Computed values

Q: What does optB88-vdW give for KOs2O6 (Fd-3m)?
A: The E_form is -1.41 eV atom⁻¹.

Q: What does B3LYP give for NbMn2 (P63/mmc)?
A: The E_form is 0.09 eV atom⁻¹.
In the lab, it shows a formation enthalpy of -45.04 kJ/mol, or -0.1556 eV/atom (C14 Laves, MgZn2-type, 298 K, drop isoperibolic calorimetry in Ni bath).